Calculated properties

According to DFT-r2SCAN, Ba2Ca2SbBiS (I4mm, no. 107) (remark: doubtful) has a reciprocal of the direction-averaged inverse hole effective mass of 0.268 m_e. According to DFT-PBEsol, Rb6OSe2 (P-3m1, no. 164) (remark: doubtful) has a reciprocal of the direction-averaged inverse hole effective mass of 1.473 m_e. At the DFT-r2SCAN level, Sc2SnTe (I-42d, no. 122) shows a reciprocal of the direction-averaged inverse hole effective mass of 0.884 m_e. According to r²SCAN+D3(BJ), SnHBr3 (P63) has a reciprocal of the direction-averaged inverse hole effective mass of 2.749 m_e. At the DFT-r2SCAN level, wurtzite-kesterite Ag2ZnSiS4 (+0.5% [001] uniaxial strain) shows a reciprocal of the direction-averaged inverse hole effective mass of 0.914 m_e, a ΔE vs. the undeformed cell of 0.080 meV atom⁻¹ and a uniaxial stress (tension positive) of 0.271 GPa. According to SCAN, BaHfP2O8 (P-3m1) (remark: doubtful) has a reciprocal of the direction-averaged inverse hole effective mass of 2.734 m_e. At the DFT-r2SCAN level, BaSr2Mg3O6 (C2, no. 5) shows a reciprocal of the direction-averaged inverse hole effective mass of 2.898 m_e. According to rev-vdW-DF2, elemental nitrogen (Immm, no. 71) (at 1.5 gigapascals) (remark: doubtful: two programs disagree under rev-vdW-DF2) has a reciprocal of the direction-averaged inverse hole effective mass of 4.582 m_e. According to DFT-r2SCAN, cadmium diarsenide (I4122, no. 98) (+1.6% (100) biaxial strain) (remark: doubtful) has a reciprocal of the direction-averaged inverse hole effective mass of 0.209 m_e. In experiments on unstrained CdAs2 (I4122), the hole mass is 0.346 m_e (in the basal plane, cyclotron resonance). At the r²SCAN+D3(BJ)-ATM level, C4H6N6O3 (C2/c, no. 15) (at 4 gigapascals) (remark: doubtful) shows a reciprocal of the direction-averaged inverse hole effective mass of 3.151 m_e. At the HSE06+D3 level, C3I3N3 (R-3c, no. 167) (at 3 gigapascals) (remark: doubtful) shows a reciprocal of the direction-averaged inverse hole effective mass of 2.115 m_e. At the GFN1-xTB (tight binding) level, B6P5As (Cm, no. 8) (under +3.38% shear between [001] and [010]) shows a reciprocal of the direction-averaged inverse hole effective mass of 0.241 m_e, a ΔE vs. the undeformed cell of 6.080 meV atom⁻¹ and a shear stress σ_s of 4.744 GPa.